Computed values

DFT-PBE predicts that ordered LuAl₀.₅Ga₀.₅O₃ (space group Cm, #8) has a mean atomic volume of 12.1 Å^3/atom. DFT (LDA) gives KRb₂Au₃Sb₂ (space group R3̄m, #166) a mean atomic volume of 28.9 Å^3/atom. DFT-PBE gives InGa₂AsSb₂ (space group P3m1, #156) a mean atomic volume of 30.0 Å^3/atom. DFT-r2SCAN gives L10 NiPd (space group P4/mmm, #123) a mean atomic volume of 12.9 Å^3/atom. DFT-r2SCAN gives Cd₈Zn₄Se₃S₅Te₄ (space group P1, #1) a mean atomic volume of 27.2 Å^3/atom. DFT-PBE gives ordered Zr₀.₂₅Ti₀.₇₅Ga₀.₂₅Al₀.₇₅ (space group Pm, #6) a mean atomic volume of 16.9 Å^3/atom. DFT-PBE predicts that ordered CaZr₀.₅Ti₀.₅O₃ (space group I4/m, #87) has a mean atomic volume of 12.4 Å^3/atom. As measured, Ag2Se (P212121) has a volume of 19.86 Å³/atom (290 K, diffraction). DFT-r2SCAN gives Ag₂Se (space group Fm3̄m, #225) a mean atomic volume of 21.8 Å^3/atom. In the lab, Fe (Im-3m) shows a volume of 11.64 Å³/atom (10 K, diffraction). DFT (LDA) gives bcc Fe a mean atomic volume of 10.6 Å^3/atom. PET-OMat-S (machine-learned potential) predicts that SrRu₂As₂ (space group I4/mmm, #139) has a mean atomic volume of 20.2 Å^3/atom. As measured, Ni (Fm-3m) has a volume of 10.94 Å³/atom (diffraction). DFT-r2SCAN predicts that Ni (space group Fm-3m) has a mean atomic volume of 10.5 Å^3/atom. PET-OMat-S+D3(BJ) (machine-learned potential) gives Te2Se (space group C2) a mean atomic volume of 29.2 Å^3/atom. DFT-PBEsol predicts that NbW₃C₄ (space group Pm3̄m, #221) has a mean atomic volume of 10.4 Å^3/atom. DFT-PBE gives CoNiP₂ (space group Pmma, #51) a mean atomic volume of 12.3 Å^3/atom. MACE-MPA-0 (machine-learned potential) gives Cd2ZnS2Se (space group I-4m2) a mean atomic volume of 25.2 Å^3/atom. Experiment gives Li (Im-3m) a volume of 21.63 Å³/atom (293 K, diffraction). BLYP gives body-centered cubic Li a mean atomic volume of 20.1 Å^3/atom. When In (I4/mmm) is measured, the volume is 26.14 Å³/atom (diffraction). DFT-PBEsol predicts that body-centered tetragonal In has a mean atomic volume of 25.3 Å^3/atom. SevenNet-0 (machine-learned potential) predicts that YFeNi₄ (space group P6̄m2, #187) has a mean atomic volume of 13.9 Å^3/atom. DFT-PBE predicts that Nb₈CN₇ (space group P3̄m1, #164) has a mean atomic volume of 10.8 Å^3/atom. DFT-PBEsol gives LaYO₃ (space group P3m1, #156) a mean atomic volume of 14.7 Å^3/atom. In the lab, MoCo2B4 (Immm) shows a volume of 8.34 Å³/atom (diffraction). PET-MAD-S 1.6 (machine-learned potential) predicts that MoCo₂B₄ (space group Immm, #71) has a mean atomic volume of 8.0 Å^3/atom. DFT-PBEsol predicts that BAlNP (space group R3m, #160) has a mean atomic volume of 11.4 Å^3/atom. DFT-PBEsol gives Zr₃C (space group P6₃22, #182) a mean atomic volume of 18.5 Å^3/atom. Measurements on InTeI (P21/c) find a volume of 38.96 Å³/atom (diffraction). PET-OMAD-S+D3(BJ) (machine-learned potential) predicts that InTeI (space group P2₁/c, #14) (remark: doubtful: it relaxed to a cell whose proportions differ from the given one's by over 8%) has a mean atomic volume of 34.3 Å^3/atom. DFT-PBE gives GeSc₂Te₄ (space group I4̄m2, #119) a mean atomic volume of 29.2 Å^3/atom. As measured, NiAs2 (Pa-3) has a volume of 16.01 Å³/atom (diffraction). DFT-r2SCAN gives pyrite-type NiAs2 (space group Pa-3) a mean atomic volume of 15.8 Å^3/atom. DFT-PBEsol gives Fe₃CoNi₄ (space group Pm, #6) a mean atomic volume of 10.7 Å^3/atom. DFT-PBE predicts that WGeSi (space group Cmcm, #63) has a mean atomic volume of 14.5 Å^3/atom. Stillinger-Weber (force field) gives ordered ZnTe₀.₅Se₀.₅ (space group P4̄m2, #115) a mean atomic volume of 25.6 Å^3/atom. WC predicts that Sr₂H₂BrCl (space group P4mm, #99) has a mean atomic volume of 20.1 Å^3/atom. DFT-PBEsol gives MgZn3O4 (space group Amm2) a mean atomic volume of 12.4 Å^3/atom. DFT-r2SCAN gives wolframite-type ScNbO₄ (space group P2/c, #13) a mean atomic volume of 11.7 Å^3/atom.